Compound & Space group & System & lab value & Method & Remark & Result \\
\hline
CaAg2O4 & No. 88 & Cu_Ag, site fraction 1/8 & - & HSE06 hybrid DFT & - & calculated largest energy gap near the Fermi level 2.389 eV; calculated E_LUMO − E_HOMO 2.389 eV \\
BaSnNb2O8 & No. 2 & neutral Vac_Nb, cell size N_atoms = 36 & - & GAM & doubtful & calculated largest energy gap near the Fermi level 1.859 eV \\
Na2ZnO2 & No. 14 & - & - & HSE06 hybrid DFT & - & calculated largest energy gap near the Fermi level 3.086 eV; calculated E_LUMO − E_HOMO 3.086 eV \\
CsMg4As3 & No. 123 & neutral Cs_i, cell size N_atoms = 32 & - & HSE06 hybrid DFT & - & calculated largest energy gap near the Fermi level 1.810 eV; calculated E_LUMO − E_HOMO 0.000 eV \\
BaCaSn2O6 & No. 31 & neutral Ca_Ba, cell size N_atoms = 40 & - & HSE06 hybrid DFT & - & calculated largest energy gap near the Fermi level 3.360 eV; calculated E_LUMO − E_HOMO 3.360 eV \\
rutile (TiO2) & - & Br_O, 12.5% Br substitution & undoped TiO2 (rutile, P42/mnm): band gap 3.0 eV (bulk) & PBEsol+SOC & doubtful: the moment doesn't fit the electron count, so bands are partly filled on this k-mesh & calculated largest energy gap near the Fermi level 0.895 eV; calculated E_LUMO − E_HOMO 0.000 eV \\
kusachiite (Bi2CuO4) & - & Sb_Bi, site fraction 1/8 & undoped Bi2CuO4 (P4/ncc): band gap 1.48 eV & r2SCANh & not the ground state & calculated largest energy gap near the Fermi level 1.976 eV; calculated E_LUMO − E_HOMO 1.976 eV; net spin magnetisation per cell 4 μB; largest local spin magnetic moment μ_spin 0.689 μB \\
Y3Sc4N7 & No. 166 & neutral Vac_Y (site 2 of 2), cell size N_atoms = 42 & - & HSE06 hybrid DFT & doubtful: the moment doesn't fit the electron count, so bands are partly filled on this k-mesh & calculated largest energy gap near the Fermi level 1.016 eV; calculated E_LUMO − E_HOMO 0.000 eV; net spin magnetisation per cell 2.5 μB; largest local spin magnetic moment μ_spin 0.344 μB \\
stannite Cu2HgSiTe4 & - & Bi_Cu, site fraction 1/8 & - & HSE06 hybrid DFT & - & calculated largest energy gap near the Fermi level 0.446 eV; calculated E_LUMO − E_HOMO 0.000 eV \\
LiSrBi & No. 129 & Zn_Li, site fraction 1/8 & - & HSE06 hybrid DFT & - & calculated largest energy gap near the Fermi level 0.298 eV; calculated E_LUMO − E_HOMO 0.000 eV \\
Hf2VSnS8 & No. 10 & - & - & r2SCANh & doubtful & calculated largest energy gap near the Fermi level 0.715 eV; calculated E_LUMO − E_HOMO 0.715 eV \\
Ga2Al5SiP2Sb6 & No. 8 & closely spaced dopants & - & HSE06 hybrid DFT & - & calculated largest energy gap near the Fermi level 0.542 eV; calculated E_LUMO − E_HOMO 0.542 eV \\
Ge5Si7 & No. 115 & - & - & HSE06 hybrid DFT & - & calculated largest energy gap near the Fermi level 0.997 eV; calculated E_LUMO − E_HOMO 0.997 eV \\
LaZnF5 & No. 15 & neutral O_i, cell size N_atoms = 28 & - & N12-SX & - & calculated largest energy gap near the Fermi level 6.240 eV; calculated E_LUMO − E_HOMO 6.240 eV \\
CsFeF4 & No. 129 & neutral Vac_Fe, cell size N_atoms = 24 & - & LAK & not the ground state; doubtful & calculated largest energy gap near the Fermi level 0.581 eV \\
In3Al3As4Sb2 & No. 3 & Zn_In (next to 2 As and 2 Sb), site fraction 1/6 & - & rVV10 & - & calculated largest energy gap near the Fermi level 0.243 eV; calculated E_LUMO − E_HOMO 0.000 eV \\
Cd3Hg2ZnTe6 & No. 1 & - & - & HSE06 hybrid DFT & - & calculated largest energy gap near the Fermi level 0.975 eV; calculated E_LUMO − E_HOMO 0.975 eV \\
Nb2GeO6 & No. 9 & Bi_Nb (site 2 of 2), site fraction 1/8 & - & SCAN+rVV10 & - & calculated largest energy gap near the Fermi level 2.384 eV; calculated E_LUMO − E_HOMO 2.384 eV \\
Sr2Bi2O2Se3 & No. 12 & P_Se (10-fold site), site fraction 1/9 & - & HSE06 hybrid DFT & doubtful: the cell isn't fully relaxed & calculated largest energy gap near the Fermi level 1.432 eV; calculated E_LUMO − E_HOMO 0.000 eV \\
Cs5CuO2Te & No. 123 & Zn_Cu, site fraction 1/4 & - & PBE0 & - & calculated largest energy gap near the Fermi level 1.459 eV; largest local spin magnetic moment μ_spin 0.037 μB \\
Sn3O4 & No. 14 & - & Sn3O4 (P21/c): band gap 2.61 eV (nanostructure, diffuse reflectance) & HSE06+D3(BJ) & - & calculated largest energy gap near the Fermi level 2.519 eV; calculated E_LUMO − E_HOMO 2.519 eV \\
Ca2VO3 & No. 71 & neutral vanadium on the Ca site, cell size N_atoms = 36 & - & DFT-LDA & - & calculated largest energy gap near the Fermi level 0.726 eV; calculated E_LUMO − E_HOMO 0.726 eV \\
BiAlO3 & P4mm & Ti substituting for Al, 1 in 8 & - & DFT (PBEsol) & - & calculated largest energy gap near the Fermi level 1.846 eV; calculated E_LUMO − E_HOMO 0.000 eV \\
GaAlBN3 & No. 4 & Ge_B, site fraction 1/6 & - & r2SCAN meta-GGA & - & calculated largest energy gap near the Fermi level 2.915 eV; calculated E_LUMO − E_HOMO 0.257 eV \\